First-principles data

Q: What does GGA-PBEsol give for In$_3$NAsSb (P3m1)?
A: The unit cell dimension a is 4.106 Å, the cell length c is 20.86 Å, the calculated density is 6.053 g/cc, the mean distance to the closest neighbouring atom is 2.446 Å, the shortest Sb–neighbor distance in the first coordination shell is 2.726 Å and the maximum distance from Sb to its first-shell neighbors is 2.895 Å.

Task: estimate the GGA-PBE result for WO$_3$ (P1) (ε$_{biax}$ = -2.25% in the (001) plane) (remark: doubtful).
Answer: electron effective mass m* 2.23 m_e
As measured, unstrained WO3 (P21/c) has an electron mass of 0.9 m_e (298 K, approximate value).

Q: What does r²SCAN give for Ag2S (Pn-3m)?
A: The calculated density is 5.271 g/cc, the mean distance to the closest neighbouring atom is 2.332 Å, the unit cell dimension a is 5.385 Å and the average nearest-neighbor distance at the 2-coordinate Ag site is 2.332 Å.
As measured, Ag2S (α, monoclinic, P21/c) has a density of 7.3 g/cm³.

Q: What does GGA-PBE give for WGeSi (I4mm)?
A: The density of states N(E) averaged over approximately E$_F$ ± 0.2 eV is 0.160 states/eV per atom.

Task: estimate the r²SCAN result for Ba$_2$ZrPbO$_6$ (Fm-3m) (remark: doubtful).
Answer: hole effective mass (harmonic mean over directions) 1.305 m_e

Task: estimate the PBE+D3 result for GaBNP (P-6m2).
Answer: volume per atom 16 Å3/atom

Q: What does PW91 give for MgZnSi$_2$As$_4$ (I-4) (-3.6% strain along the [110] axis, no transverse cell relaxation)?
A: The hole effective mass (harmonic mean over directions) is 0.232 m_e.

Task: estimate the GGA-PBEsol result for Pb5Se2Te3 (C2/m) (+0.5% biaxial strain in the (001) plane).
Answer: maximum distance from Te to its first-shell neighbors 3.262 Å and out-of-plane strain ε$_⊥$ for the (001) orientation -0.303 %

Task: estimate the MACE-MPA-0 (machine-learned potential) result for Ge3Si (C2/m) (+3% uniaxial strain along [001]).
Answer: volume per atom 23 Å3/atom

Task: estimate the GGA-PBE result for NiAg3 (Pmm2).
Answer: volume per atom 16 Å3/atom

Q: What does MACE-MPA-0+D3(BJ) (machine-learned potential) give for Cu$_2$ScAlO$_4$ (C2/m) (remark: without LO-TO splitting)?
A: The top zone-centre optical mode is 720 cm^-1.

Q: What does AM05 give for SrHfO$_3$ (Imma)?
A: The calculated minimum vertical band gap is 4.044 eV.
Experimentally, SrHfO3 (Pnma) has a band gap of 6.1 eV (film, spectroscopic ellipsometry).

Task: estimate the rigid-ion Morse (force field) result for SrAl$_2$SnO$_6$ (R32).
Answer: volume per atom 11 Å3/atom

Task: estimate the rSCAN result for a two-dimensional crystal of VReS2Se2 (on the lattice of MoReS2Se2) (remark: doubtful).
Answer: electron affinity (EA) 4.8 eV

Q: What does GGA-PBEsol give for Ni$_2$Si (I4/mmm)?
A: The ΔE$_f$ is -0.4 eV/atom.
Experiment gives Ni2Si (Pnma) a formation enthalpy of -33.5 kcal/mol (298 K).

Task: estimate the MACE-MPA-0 (machine-learned potential) result for SnSiO$_4$ (P2).
Answer: volume per atom 18 Å3/atom

Task: estimate the AM05 result for Pt$_2$AuSn (Fm-3m).
Answer: density of states N(E) averaged over approximately E$_F$ ± 0.2 eV 0.463 states/eV per atom and mean Fermi speed 8.654 10⁵ m/s

Q: What does PET-OMAD-S (machine-learned potential) give for L12 TiZn$_3$ (Pm-3m)?
A: The bulk modulus B is 92 GPa.

Q: What does WC give for Pb$_2$SnNb$_3$O$_9$ (P4/mmm) (+4.5% shear deformation between [001] and [100])?
A: The density of states N(E) averaged over approximately E$_F$ ± 0.4 eV is 0.335 states/eV per atom.

Task: estimate the LDA result for In$_3$Ag$_5$O$_4$ (C2/m) (P = 6 GPa).
Answer: volume per atom 17 Å3/atom

Q: What does GGA-PBE give for In2AlN3 (P3m1)?
A: The unit cell dimension a is 3.417 Å, the cell length c is 16.80 Å, the calculated density is 5.840 g/cc, the mean distance to the closest neighbouring atom is 2.034 Å, the shortest Al–neighbor distance in the first coordination shell is 1.883 Å and the maximum distance from Al to its first-shell neighbors is 2.042 Å.

Q: What does HSE06@PBE give for beta-GaN (ε$_{biax}$ = +0.8% in the (001) plane)?
A: The calculated E$_g$ is 2.9 eV.
In the lab, unstrained GaN (cubic, F-43m) shows a band gap of 3.3 eV.

Q: What does GGA-PBEsol give for B1 AlN?
A: The bulk modulus B is 263 GPa.
Experiment gives it a bulk modulus of 221 GPa (rock-salt, high-pressure phase, zero-pressure value, energy-dispersive XRD).

Q: What does PBE+D3(BJ) give for InSe (P6$_3$/mmc)?
A: The v$_L$ (polycrystal) is 3.707 km/s, the polycrystalline transverse sound velocity is 1.992 km/s and the Debye temperature from elastic constants is 226.3 K.
In experiments on InSe (hexagonal), the Debye temperature is 190 K.

Task: estimate the PBE+D3(BJ) result for Hg5Se2Te3 (R3m).
Answer: ΔE$_f$ -0.1 eV/atom

Q: What does GGA-PBE give for Cd4 S1 Se1 Te2 (Pm) (-0.5% uniaxial strain along [010])?
A: The unit cell dimension a is 7.326 Å, the cell parameter along the b axis is 4.447 Å, the cell length c is 7.759 Å, the calculated density is 5.359 g/cc, the mean distance to the closest neighbouring atom is 2.667 Å and the shortest Te–neighbor distance in the first coordination shell is 2.796 Å.

Q: What does HSE06@PBE give for YGaO3 (P63/mmc) (at 3 GPa)?
A: The calculated E$_g$ is 4.4 eV.

Task: estimate the PBEsol+D3(BJ) result for an atomically thin sheet of CdZnBr$_4$ (with the lattice vectors of CdZnCl$_4$).
Answer: hole effective mass (harmonic mean over directions) 0.612 m_e

Q: What does r²SCAN give for Sr2SnZrO6 (Fm-3m)?
A: The volume per atom is 14 Å3/atom.

Q: What does SCAN give for KLiNb2O6 (R3m) (-0.8% biaxial strain in the (0001) plane)?
A: The electron effective mass m* is 1.96 m_e.

Q: What does LDA give for VSbO$_3$ (P4mm) (remark: not the ground state; doubtful: it includes the strain energy of another functional's geometry)?
A: The ΔE$_f$ is -2.0 eV/atom.

Task: estimate the PET-OMat-S (machine-learned potential) result for monoclinic InGaO$_3$ (ε$_{biax}$ = +3% in the (010) plane).
Answer: volume per atom 13 Å3/atom
As measured, unstrained InGaO3 (P63/mmc) has a volume of 11.42 Å³/atom (diffraction).